According to EAM (force field), Fe$_3$Ni$_5$ [Pm, no. 6] has a B$_0$ of 150 GPa.

According to MACE-MPA-0 (machine-learned potential), Ni$_2$InAl [P4/mmm, no. 123] has a B$_0$ of 145 GPa.

According to PBEsol, rock-salt LaN [Fm-3m] has a B$_0$ of 130 GPa. In the lab, it shows a bulk modulus of 135.5 GPa (powder, high-pressure XRD).

At the EAM (force field) level, Fe$_2$PtNi$_2$ [R$\bar{3}$m, no. 166] shows a B$_0$ of 159 GPa.